DFT results

Within PET-OMAD-S (machine-learned potential), orthorhombic LaTiO3 (space group Pnma) (-0.8% uniaxial strain along [001]) is found to have a volume of 12 A^3/atom. Measurements on unstrained LaTiO3 (Pnma) find a volume of 12.52 Å³/atom (diffraction).

CaGa4O7 (space group C2/c) (ε_[100] = +1.6%, uniaxial) was studied in GFN1-xTB (tight binding), where its volume equals 13 A^3/atom. When unstrained CaGa4O7 (C2/c) is measured, the volume is 13.36 Å³/atom (diffraction).

PbSn4Se5 (space group C2/m) ((001) plane strained biaxially by +1.2%) was studied in PBEsol, where its volume equals 27 A^3/atom.

Within PBEsol, Ca2VO4 (space group I4/mmm) is found to have a volume of 12 A^3/atom.